A 2D sheet of InSe was studied in rev-vdW-DF2, where its E_form equals -0.4 eV atom⁻¹.
body-centered cubic W was studied in PET-OMat-S (machine-learned potential), where its mean atomic volume equals 16 A^3/atom. Experimentally, W (Im-3m) has a volume of 15.85 Å³/atom (298 K, diffraction).
Within DFT (PBE), tetragonal ordered Sn0.25Si0.25Ge0.5 in P-4m2, tetragonal is found to have an E_form of 0.1 eV atom⁻¹.
Within DFT (LDA), a 2D sheet of TaS2 (two monolayers stacked with a 180° twist, sulfur over hollow sites) is found to have a DOS within ~0.2 eV of EF of 0.723 states/eV per atom and an interlayer binding energy of the bilayer of 0.289 J m⁻².
Within rev-vdW-DF2, a 2D sheet of Bi2S3 (bilayer, parallel stacking, S above subsurface S) is found to have a valence band maximum below the vacuum level of 6.3 eV.
Bi4O4TeS in P4/mmm (1 + 1 superlattice) was studied in DFT (PBE), where its mean atomic volume equals 20 A^3/atom.
Within DFT (r2SCAN), HfZrTi2N4 in Cm (1 + 1 superlattice) is found to have a DOS within ~0.4 eV of EF of 0.389 states/eV per atom.
Within HSE06+D3(BJ), a 2D sheet of ordered In0.5Ga0.5S (bilayer, 0° twist, S atop Ga) is found to have a computed band gap of 2.3 eV.